At the DFT-HSE06 level, hexagonal BiCl3 (space group No. 173) shows a calculated band gap of 4.19 eV.
According to HSEsol, tetragonal Cu3AsS4 (space group No. 121) has a formation energy of -0.33 eV per atom. Experimentally, Cu3AsS4 (enargite, Pmn21) has a formation enthalpy of -179 kJ/mol, or -0.2319 eV/atom (298.15 K).
According to DFT-r2SCAN, tetragonal Fe3As (space group No. 82) has a largest atomic moment of 2.96 μB, a magnetisation of 1.80 T, a size of the spin polarisation at Fermi level of 15 % and a lead of parallel spins over the best other order of 26 meV per magnetic atom.
According to DFT-r2SCAN, RbLuS2 (space group P63/mmc) has a volume of 26.1 Å³ per atom. Measurements on RbLuS2 (R-3m) find a volume of 26.25 Å³/atom (293 K, diffraction).
At the DFT-r2SCAN level, RhBi3 (space group Pnma) shows a density of 11.77 g/cm³, an energy above competing phases of 153 meV/atom, a cohesive energy of 3.09 eV/atom and a states at Fermi level of 0.41 per eV per atom. Measurements on it find a density of 11.34 g/cm³ (powder, 293 K, annealed at 250 C, immersion in CCl4).
According to r²SCAN linear response, Monte Carlo, tetragonal V2AlO4 (space group No. 109) (transition: Néel) has a Néel temperature by linear response of 643 K.
According to r²SCAN+rVV10, tetragonal ordered GdOI0.5Br0.5 (space group No. 99) has a volume of 22.3 Å³ per atom.
At the DFT-r2SCAN level, tetragonal AlGaCdTe4 (space group No. 82) shows a calculated band gap of 1.88 eV.
At the PBEsol against the same mixture level, PbZrO3 (space group R3c) (compare: mixture) shows an energy in PBEsol above the mixture of its competing phases of 27 meV per atom.
At the G0W0 with the Bethe-Salpeter equation (from r²SCAN) level, monoclinic RbGeH3 (space group No. 11) (remark: estimated for the indirect exciton, with the direct one at 3.96 eV) shows a calculated optical gap by G0W0 and the Bethe-Salpeter equation of 3.73 eV.
According to r²SCAN+U, orthorhombic CrTl3O4 (space group No. 42) has a largest atomic moment of 0.76 μB, a magnetisation of 0.08 T, a size of the spin polarisation at Fermi level of 60 % and a lead of parallel spins over the best other order of 0.0 meV per magnetic atom.
According to r²SCAN+U, monoclinic VTi2NaO6 (space group No. 12) (element: Na) has a mean voltage of taking out all its Na of 2.26 V.
According to DFT-r2SCAN, SrIn4 (space group R-3m) has a magnetic moment of 0.00 μB per atom.
At the DFT-r2SCAN level, K2FeIO6 (space group R-3m) shows a lead of parallel spins over the best other order of -74 meV per magnetic atom.
At the DFT-PBE level, orthorhombic PtScSi (space group No. 62) shows a volume of 16.8 Å³ per atom.
At the DFT-r2SCAN level, tetragonal NiAs2O4 (space group No. 135) shows a volume of 13.7 Å³ per atom.
At the DFT-r2SCAN level, orthorhombic Hg2LiCsS3 (space group No. 17) shows a volume of 26.3 Å³ per atom.
According to r²SCAN+U, α-quartz-type FePO4 (space group P3121) has a volume of 13.8 Å³ per atom. In the lab, it shows a volume of 13.62 Å³/atom (173 K, diffraction).
At the DFT-HSE06 level, tetragonal TaCu3S4 (space group No. 121) shows a calculated least direct gap of 1.76 eV.
At the r²SCAN+rVV10 level, tetragonal ordered Ba0.5Ca0.5ClF (space group No. 99) shows a volume of 19.9 Å³ per atom.
At the DFT-r2SCAN level, triclinic SnTl4Se3S (space group No. 2) shows a volume of 32.1 Å³ per atom.
At the r²SCAN+U level, triclinic NiCdF5 (space group No. 2) shows a density of 4.83 g/cm³.
According to DFT-r2SCAN, Lu2BeO4 (space group Fddd) has a volume of 11.6 Å³ per atom.
At the G₀W₀@r²SCAN level, tetragonal MgCs2H4 (space group No. 139) shows a calculated excess of the least direct gap over the band gap by G0W0, before the exciton of 0.25 eV.
At the DFT-HSE06 level, tetragonal Zn3H2Cl4 (space group No. 84) shows a calculated least direct gap of 4.88 eV.
At the DFT-HSE06 level, wurtzite-stannite CdCu2SiSe4 shows a magnetic moment of 0.00 μB per atom.
At the r²SCAN+U level, orthorhombic Mn2O3F (space group No. 38) shows a volume of 10.4 Å³ per atom.
According to r²SCAN+U, monoclinic MoSnF5 (space group No. 15) has a density of 4.83 g/cm³ and an energy above competing phases of 23 meV/atom.
At the DFT-r2SCAN level, rhombohedral GaZnRh4Co2 (space group No. 166) shows a calculated band gap of 0.00 eV.
According to DFT-r2SCAN, ScMgAl2B2C2 (space group P3m1) has a shear modulus of 104 GPa and a Young's modulus of 256 GPa.
At the DFT-PBEsol level, tetragonal Ga2Zn2Sm (space group No. 139) shows a PBEsol gap of the bands other than f, at the valence in the Hubbard-I limit of 0.0 eV.
At the DFT-r2SCAN level, GaZrTe (space group P4/nmm) shows a density of 7.26 g/cm³, a cohesive energy of 4.37 eV/atom and a states at Fermi level of 0.42 per eV per atom.